## ordered Zr2Ge0.5Si0.5 (I422, No. 97), under biaxial strain of -4.5% in the (100) plane, other dimensions fixed
HISS results
remark: without LO-TO splitting
ω_max(Γ): 377 cm^-1

## HgZn8 (I4/mmm)
r2SCAN results
remark: without LO-TO splitting
ω_max(Γ): 164 cm^-1

## VN (vanadium nitride) (P-62m, No. 189), in the TiN lattice
r2SCAN results
remark: without LO-TO splitting
ω_max(Γ): 628 cm^-1

## Ti3Ta3C2N4 (P3m1)
PBEsol results
remark: without LO-TO splitting
ω_max(Γ): 677 cm^-1

## CuAu-ordered CuGaS2 (P-4m2)
r2SCAN results
remark: without LO-TO splitting
ω_max(Γ): 337 cm^-1
measured: CuGaS2 (chalcopyrite, I-42d): highest zone-centre phonon 372 cm⁻¹ (Raman spectroscopy)

## ordered AlSe0.5S0.5 (P3m1, No. 156), in the Ga2SeS lattice
HSE06+D3 results
remark: without LO-TO splitting
ω_max(Γ): 484 cm^-1

## AlRbSi (P63/mmc, No. 194), in the KAlSi lattice
PET-OMat-S+D3(BJ) (machine-learned potential) results
remark: without LO-TO splitting
ω_max(Γ): 443 cm^-1

## α-tin monosulfide (Pnma, No. 62), +1.5% (001) biaxial strain
LDA results
remark: without LO-TO splitting
ω_max(Γ): 275 cm^-1

## Cl5Cs2Ga (I4mm, No. 107), in the Cs2InCl5 lattice
PBEsol results
remark: without LO-TO splitting
ω_max(Γ): 338 cm^-1

## ZrSiO4 (I41/amd), +2% biaxial strain in the (110) plane
r2SCAN results
remark: without LO-TO splitting
ω_max(Γ): 984 cm^-1
measured: unstrained ZrSiO4 (zircon, tetragonal, I41/amd): highest zone-centre phonon 1008 cm⁻¹ (Raman spectroscopy)

## As3GaIn5P3 (P3m1, No. 156)
r2SCAN results
remark: without LO-TO splitting
ω_max(Γ): 333 cm^-1

## Ba3OSn (Pm-3m, No. 221), in the Sr3SnO lattice
PBEsol results
remark: without LO-TO splitting
ω_max(Γ): 249 cm^-1

## BiBr2I4Li2Tl (P1, No. 1)
MACE-MPA-0+D3(BJ) (machine-learned potential) results
remark: without LO-TO splitting
ω_max(Γ): 260 cm^-1

## NaFeO6Cl (P312)
HSE06 results
remark: without LO-TO splitting
ω_max(Γ): 851 cm^-1

## Al2PbS4 (I422, No. 97)
SG4 results
remark: without LO-TO splitting
ω_max(Γ): 499 cm^-1

## Al3Cu2La (P6/mmm, No. 191)
r2SCAN results
remark: without LO-TO splitting
ω_max(Γ): 412 cm^-1

## Al4LaRhSi2 (P4/mmm, No. 123)
PBEsol results
remark: without LO-TO splitting
ω_max(Γ): 460 cm^-1

## Ga2Ti5W (I4/mmm, No. 139)
PET-OMat-S (machine-learned potential) results
remark: without LO-TO splitting
ω_max(Γ): 255 cm^-1

## AuCaSiZn2 (I4mm, No. 107)
MACE-MPA-0 (machine-learned potential) results
remark: without LO-TO splitting
ω_max(Γ): 300 cm^-1

## ordered Rb0.75Na0.25HPo (Imm2, No. 44)
PET-MAD-S 1.6 (machine-learned potential) results
remark: without LO-TO splitting
ω_max(Γ): 4329 cm^-1

## ordered Mg0.75Zn0.25O (P-43m, No. 215), 8 GPa
PBEsol results
remark: without LO-TO splitting
ω_max(Γ): 579 cm^-1

## Ir5V (P4/mmm, No. 123), in the VPt5 lattice
PBEsol results
remark: without LO-TO splitting
ω_max(Γ): 232 cm^-1

## ordered SrPb2Te2.5S0.5 (C2/m, No. 12)
HSE06 results
remark: without LO-TO splitting
ω_max(Γ): 195 cm^-1

## OPoSr2 (P4/nmm, No. 129), shear strain of +3% between the [001] and [110] directions
r2SCAN results
remark: without LO-TO splitting
ω_max(Γ): 383 cm^-1

## AgGaSe2 (P-4m2)
PBEsol results
remark: without LO-TO splitting
ω_max(Γ): 258 cm^-1
measured: AgGaSe2 (I-42d): highest zone-centre phonon 252.1 cm⁻¹ (polarised infrared spectroscopy)

## Sc2S (P4/nmm), +1.5% biaxial strain in the (100) plane
PET-OMat-S (machine-learned potential) results
remark: without LO-TO splitting
ω_max(Γ): 354 cm^-1

## CdAs2 (cadmium diarsenide) (I4122, No. 98)
LDA results
remark: without LO-TO splitting
ω_max(Γ): 258 cm^-1

## CaGaZn (P63/mmc, No. 194)
PET-OMAD-S (machine-learned potential) results
remark: without LO-TO splitting
ω_max(Γ): 211 cm^-1

## layered LiMoO2 (R-3m), at 4 GPa
PBEsol results
remark: without LO-TO splitting
ω_max(Γ): 666 cm^-1

## AuCd2GaO4 (I-42m, No. 121)
r2SCAN results
remark: without LO-TO splitting
ω_max(Γ): 646 cm^-1

## HNb2 (C2/m, No. 12)
HSE06 results
remark: without LO-TO splitting
ω_max(Γ): 1899 cm^-1

## ZnTe (zinc telluride) (P6422, No. 181), +1.5% uniaxial deformation along [0001]
Stillinger-Weber (force field) results
remark: doubtful: it relaxed to a cell whose proportions differ from the given one's by over 8%; without LO-TO splitting
ω_max(Γ): 236 cm^-1
measured: unstrained ZnTe (zinc blende, F-43m): highest zone-centre phonon 177 cm⁻¹ (single crystal, 300 K, off-resonance Raman)